Calculated properties

We ran B1WC on LiVCoAl [F-43m] (+2.4% biaxial strain in the (001) plane, other dimensions held) and found that its theoretical band gap is 0.93 eV.
We ran HSEsol on Li2PtO3 [C2/m] (at 15 GPa) and found that its theoretical band gap is 3.90 eV. Experimentally, Li2PtO3 (C2/m) at ambient pressure has a band gap of 2.3 eV (UV-visible reflectance).
When monoclinic Rh3CoGa2 [P2/m, monoclinic] is calculated with optPBE-vdW, the theoretical band gap is 0.00 eV.
We ran r2SCAN+D3(BJ) on trigonal Ga2AlP2As [P3m1, trigonal] and found that its theoretical band gap is 1.85 eV.
When trigonal InMnGaF6 [P312, trigonal] ((0001)-plane biaxial strain: -1.5%) is calculated with GW (G0W0@r2SCAN), the theoretical band gap is 6.05 eV.
We ran DFT-HSE06 on tetragonal Nb3TiCN3 [P4mm, tetragonal] and found that its theoretical band gap is 0.00 eV.
When monoclinic ferrous pyrophosphate (Fe2P2O7) [C2/m, monoclinic] is calculated with DFT-HSE06 (remark: doubtful: the run may have ended in a false, metastable or unconverged electronic or spin state), the theoretical band gap is 1.01 eV.
When tetragonal CaYSb [P4/nmm, tetragonal] (lattice parameters set to CaScSb values) is calculated with HSE12s, the theoretical band gap is 0.00 eV.
We ran DD-PBE0 on CsSnF2Br [Cm] (+0.75% uniaxial strain along [010]) and found that its theoretical band gap is 5.10 eV.
We ran HISS on gamma-tellurium dioxide [P2_12_12_1, orthorhombic] and found that its theoretical band gap is 4.85 eV. Experimentally, TeO2 (α, P41212) has an optical gap of 3.75 eV.
When Ag3CuNi2Sn2 [Amm2] is calculated with DFT-HSE06, the theoretical band gap is 0.00 eV.
We ran DFT-PBEsol on rhombohedral indium(III) telluride (In2Te3) [R-3c, rhombohedral] and found that its theoretical band gap is 0.00 eV. Experiment gives In2Te3 (F-43m) a band gap of 1.04 eV (298 K, indirect).
When tetragonal ordered BaS0.5Se0.5 [P4/mmm, tetragonal] (lattice parameters set to Sr2SSe values) is calculated with MS2, the theoretical band gap is 1.97 eV.
When monoclinic AgHg2InSe2S2 [Cm, monoclinic] is calculated with DFT-HSE06, the theoretical band gap is 0.36 eV.
We ran r2SCAN+SOC on hexagonal CaCd5 [P6/mmm, hexagonal] (lattice parameters set to CaAu5 values) and found that its theoretical band gap is 0.00 eV.
When PbP2O6 [C2/m] is calculated with HSEsol, the theoretical band gap is 5.56 eV.
When GaAlN2 [R3m] (+2% biaxial strain in the (10-10) plane) is calculated with RS-DDH+SOC, the theoretical band gap is 3.87 eV.
We ran mTASK on rhombohedral InBiTe2 [R3m, rhombohedral] and found that its theoretical band gap is 0.84 eV.
When orthorhombic ordered Sc2S2Te0.5Se0.5 [Imm2, orthorhombic] is calculated with DFT-r2SCAN, the theoretical band gap is 1.96 eV.
When monoclinic IrAgCu3 [Cm, monoclinic] is calculated with SOGGA11, the theoretical band gap is 0.00 eV.
When orthorhombic LaYAuGe [Amm2, orthorhombic] is calculated with DFT-HSE06, the theoretical band gap is 0.00 eV.
We ran r2SCAN+D3(BJ)-ATM on tetragonal Rb2KTcO4 [I-4, tetragonal] (external pressure of 10 GPa) and found that its theoretical band gap is 1.28 eV.
When tetragonal Ge5Sn [I-4m2, tetragonal] is calculated with DFT-HSE06 (remark: doubtful), the theoretical band gap is 0.20 eV.
When 6H-zinc sulfide (external pressure of 1.5 GPa) is calculated with DFT-HSE06, the theoretical band gap is 3.41 eV. Experiment gives ZnS (6H, P63mc) at ambient pressure a band gap of 3.84 eV.